With r2SCAN, we obtain for rhombohedral BiNa2KBr6 (R3) (ε_biax = +1.6% in the (0001) plane) an average volume per atom of 34 Å3/atom. Calculations on rhombohedral SrBaAsBr (R3m) with vdW-DF yield an average volume per atom of 38 Å3/atom. Calculations on 1T-palladium diselenide with HSE06+D3(BJ) yield an average volume per atom of 19 Å3/atom. As measured, PdSe2 (Pbca) has a volume of 21.20 Å³/atom (diffraction). With MACE-MPA-0+D3(BJ) (machine-learned potential), we obtain for InGaO3 (Cmc21) an average volume per atom of 13 Å3/atom. In experiments on InGaO3 (P63/mmc), the volume is 11.42 Å³/atom (diffraction). Calculations on TaMo6 (R-3m) with HSE12s yield an average volume per atom of 16 Å3/atom. Calculations on cubic Al2Sc6BO (Fm-3m) with PBEsol yield an average volume per atom of 18 Å3/atom. With r2SCANh, we obtain for tetragonal Al3In2As5 (I-4m2) (under 2 GPa pressure) an average volume per atom of 24 Å3/atom. Calculations on cubic lithium phosphide (Pm-3n) with revTPSS yield an average volume per atom of 13 Å3/atom. Experimentally, Li3P (P63/mmc) has a volume of 14.63 Å³/atom (167 K, diffraction). Calculations on cubic niobium monoxide (Pm-3m) with BEEF-vdW yield an average volume per atom of 13 Å3/atom. Experiment gives it a volume of 12.44 Å³/atom (diffraction). Calculations on cubic strontium metasilicate (Pm-3m) with r2SCAN+D4 yield an average volume per atom of 10 Å3/atom. In the lab, SrSiO3 (C2/c) shows a volume of 14.87 Å³/atom (293 K, diffraction). With rVV10, we obtain for HfPt2S6 (C2/m) an average volume per atom of 21 Å3/atom. Calculations on GaAl2BP4 (R3m) with LDA yield an average volume per atom of 18 Å3/atom. Calculations on cubic WLaBaNaO6 (F-43m) with PBEsol yield an average volume per atom of 16 Å3/atom. With PBE0, we obtain for monoclinic CuBTeSe (Cc) an average volume per atom of 19 Å3/atom. Calculations on HgZn3STe3 (P3m1) (+2.4% biaxial strain in the (10-10) plane) with r2SCAN yield an average volume per atom of 29 Å3/atom. With HSE06+D3, we obtain for triclinic gallium trichloride (P-1) (under 1.5 GPa pressure) an average volume per atom of 25 Å3/atom. As measured, GaCl3 (C2/m) at ambient pressure has a volume of 29.31 Å³/atom (diffraction). With MACE-MPA-0 (machine-learned potential), we obtain for trigonal YLa2O3 (P-3m1) (ε_biax = -2.4% in the (0001) plane) an average volume per atom of 15 Å3/atom. With HSE06, we obtain for monoclinic MoNb2O8 (Cm) an average volume per atom of 14 Å3/atom. With r2SCAN+D3(BJ)-ATM, we obtain for inverse spinel cadmium stannate (Imma) an average volume per atom of 14 Å3/atom. Experimentally, Cd2SnO4 (Pbam) has a volume of 12.51 Å³/atom (diffraction). Calculations on tetragonal CuScY (I4mm) with r2SCAN yield an average volume per atom of 23 Å3/atom. With MACE-MPA-0 (machine-learned potential), we obtain for SrHfSb (I4/mmm) an average volume per atom of 29 Å3/atom. With HISS, we obtain for tetragonal Ta7Ti (P4/mmm) an average volume per atom of 18 Å3/atom. With PBEsol, we obtain for tetragonal Nb4TiTaSi4 (P4/m) an average volume per atom of 15 Å3/atom. With HSE06, we obtain for orthorhombic CuPdYLa (Amm2) an average volume per atom of 24 Å3/atom. With r2SCAN, we obtain for cubic cadmium peroxide (ε_biax = -1.2% in the (110) plane) an average volume per atom of 12 Å3/atom. With TM, we obtain for hexagonal Sc2SbBi (P6_3/mmc) (under 1.5 GPa pressure) an average volume per atom of 25 Å3/atom. Calculations on rock-salt gallium telluride with SCAN yield an average volume per atom of 25 Å3/atom. As measured, GaTe (C2/m) has a volume of 29.94 Å³/atom (diffraction). With PET-OMAD-S (machine-learned potential), we obtain for L11 CuPt an average volume per atom of 13 Å3/atom. With rVV10, we obtain for rhombohedral lithium hafnium chloride (R-3) (-2% strain applied along the [11-20] axis) an average volume per atom of 22 Å3/atom. With HSE06, we obtain for trigonal RuSrTeO6 (P312) (under 10 GPa pressure) an average volume per atom of 13 Å3/atom. With r2SCAN+D3(BJ)+SOC, we obtain for Rh3PtAl4 (Pmmm) an average volume per atom of 13 Å3/atom. With HSE06, we obtain for orthorhombic Ge2Sn5Si (Cmm2) (ε_biax = +1.5% in the (001) plane) an average volume per atom of 32 Å3/atom.